Within r2SCAN+rVV10, BaSrLaRuO₆ in R3 (-1.5% strain applied along the [11-20] axis) (remark: not the ground state) is found to have a net magnetization of 0.30 μ_B/atom.
ScMnFe₄ in F-43m was studied in PBEsol+DMFT, where its largest lasting magnetic moment of any d shell in the paramagnetic regime equals 3.717 μB and its largest unscreened (instantaneous) d-shell local moment equals 3.841 μB.
Within r2SCAN meta-GGA, ordered Hg₀.₈Zn₀.₂Se₀.₄Te₀.₆ in R3m (-1% biaxial strain parallel to (11-20)) is found to have a calculated band gap of 0.00 eV.
KLuO₂ in P6₃/mmc was studied in B3PW91, where its calculated direct gap E_g,dir equals 5.681 eV.
Within LAK, ordered Cd₀.₈Zn₀.₂Se in R-3m is found to have a calculated direct gap E_g,dir of 0.470 eV.
Within r2SCAN meta-GGA, NbS in P-6m2 (-1% biaxial strain in the (10-10) plane) is found to have a mean density of states in a window of roughly ±0.2 eV centred on E_F of 0.592 states/eV per atom, an avg. Fermi velocity v_F of 5.774 10⁵ m/s, an E_strained − E_unstrained of 3.580 meV/atom and a direction-averaged in-plane stress σ_ip (positive for tension) of -3.738 GPa.
Hf₂ZrCN in R3m was studied in HSE06 hybrid DFT (remark: doubtful: it includes the strain energy of another functional's geometry), where its formation energy from the elements equals -1.21 eV/atom.
In experiments on unstrained AgAlS2 (I-42d), the band gap is 3.13 eV (single crystal, room-temperature gap). Within HSE06 hybrid DFT, chalcopyrite AgAlS₂ (-1% strain applied along the [001] axis) is found to have a calculated band gap of 3.18 eV.